Crystal & Space group & Case & experiment & Method & Remark & Result \\
\hline
Ca$_2$ZrSnO$_6$ & I4/m & - & - & r2SCAN & - & CBM effective mass 0.59 m0 \\
Cu$_2$TlSe$_2$ & I4/mmm & ε$_{biax}$ = -1.2% in the (100) plane & - & PBEsol & - & V/N 20 Å3/atom \\
SnSiSe$_2$F$_2$ & Pmn2$_1$ & - & - & PBE+D2 & doubtful: it includes the strain energy of another functional's geometry & E$_{form}$ -1.3 eV/atom \\
Ta$_3$Ge$_2$Si$_4$ & C2 & under uniaxial strain of +2% in the [100] direction & - & PBE & - & cell length a 4.972 Å; cell length b 8.409 Å; c-axis lattice parameter 6.646 Å; mass per unit volume 9.567 g/cm3; ⟨d$_{NN}$⟩ 2.600 Å; shortest Ta–X distance (X in the first shell) 2.623 Å \\
calcium difluoride (CaF$_2$) & P4/mmm & - & CaF2 (Fm-3m): volume 13.59 Å³/atom (diffraction) & PW91 & - & V/N 14 Å3/atom \\
Sc$_2$ZrN$_2$S$_2$ & P$\bar{6}$m2 & - & - & r2SCAN & - & calculated direct band gap 1.103 eV \\
BAlPBi & R3m & P = 4 GPa & - & PBEsol & - & density of states within about 0.2 eV of the Fermi energy 0.315 states/eV per atom; ⟨v$_F$⟩ 9.360 10⁵ m/s \\
In4TeSeS2 & P3m1, No. 156 & - & - & PBE+D3(BJ) & - & V/N 29 Å3/atom \\